1. CaPtZnGa (R3m): r2SCAN meta-GGA density of electronic states g(E) within roughly 0.2 eV on either side of the Fermi level 0.441 states/eV per atom, ⟨vF⟩ 6.232 10⁵ m/s
2. Sn2CO2 (I-4m2), at 3 GPa: HSE06@PBE calculated Eg (direct) 1.468 eV
3. CuGaTi2S6 (P4/mmm): DFT-LDA calculated energy band gap 0.00 eV
4. LaBiFe2O6 (R3), (11-20) in-plane biaxial strain of -4.5%, no out-of-plane cell relaxation: DFT (PBE) calculated energy band gap 0.40 eV; vs lab value: unstrained LaBiFe2O6 (orthorhombic perovskite, Pnma): band gap 2.17 eV (ceramic, UV-Vis-NIR diffuse reflectance)
5. NbP (I4_1md): rev-vdW-DF2 bulk modulus B 190 GPa; vs lab value: bulk modulus 207 GPa (synchrotron XRD in a diamond anvil cell)
6. Rb2PdAgF6 (I4/mmm), -2% uniaxial strain along [001]: DFT (PBEsol) mean lateral strain ε_lat 0.439 %
7. Al3PAs2 (P3m1): DFT (PBE) enthalpy of formation -0.53 eV per atom
8. Ca2ZnO3 (Immm): rigid-ion Morse (force field) volume per atom 12.2 A^3/atom